DFT results

compound  space group  case  theory  remark  result  lab value
Zn₂HgBe₂Se₅  R3m, No. 160  +1.5% uniaxial strain along [11-20], other dimensions held  r²SCAN  -  orientationally averaged effective hole mass (harmonic average) 0.475 m_0; E(ε) − E(0) 1.454 meV atom⁻¹; axial stress under uniaxial loading (tensile positive) 1.498 GPa  -
Ir₃Si₄  R3̄m, No. 166  -  optPBE-vdW  -  enthalpy of formation -0.46 eV/atom  -
VPt3  P63/mmc  spins alternating (0001) planes  r²SCAN  -  average DOS within approximately ±0.2 eV of the Fermi level 1.035 states/eV per atom; largest single-site spin moment (m_max) 1.361 μ_B; energy difference E − E_FM (reference initialized as FM) -7.78 meV per V atom  VPt3 (phase not stated): ordered moment = 1 μB (for V, 1.7 K, atomically ordered)
Zr₅Te₄  I4/m, No. 87  +0.8% biaxial strain in the (001) plane  r²SCAN  -  calculated E_gap 0.00 eV  -
Ga₄As₃P  P4̄3m, No. 215  -  r²SCAN  -  B_0 78 GPa  -
Cu9AuSn2  P4/mmm  -  PBEsol  -  V/N 13.5 Å^3/atom  -
Zn₂NiSc₃  P4/mmm, No. 123  -  PET-OMat-S (machine-learned potential)  without LO-TO splitting  ω_max(Γ) 242 cm^-1  -
ZnHgSeTe  Cc, No. 9  -  mBEEF  -  calculated E_gap 0.37 eV  -
C22H18Cl2N2Pd  P-1  at 4 GPa  r²SCAN+D3(BJ)  -  V/N 8.5 Å^3/atom  C22H18Cl2N2Pd (P-1) at ambient pressure: volume = 11.11 Å³/atom (200 K, diffraction)
CrC2  P6/mmm  on the lattice of CrB2  OFR2  -  average DOS within approximately ±0.2 eV of the Fermi level 0.433 states/eV per atom; average Fermi velocity 4.963 10⁵ m/s; spin polarization near the Fermi level 20.10 %; largest single-site spin moment (m_max) 2.601 μ_B  -
AlGa₅B₂N₈  P3m1, No. 156  at 6 GPa  r²SCAN  -  orientationally averaged effective hole mass (harmonic average) 0.675 m_0  -
Rh₂SrBa₃O₉  P3̄m1, No. 164  at 1.5 GPa  HSE06  -  largest single-site spin moment (m_max) 1.192 μ_B  -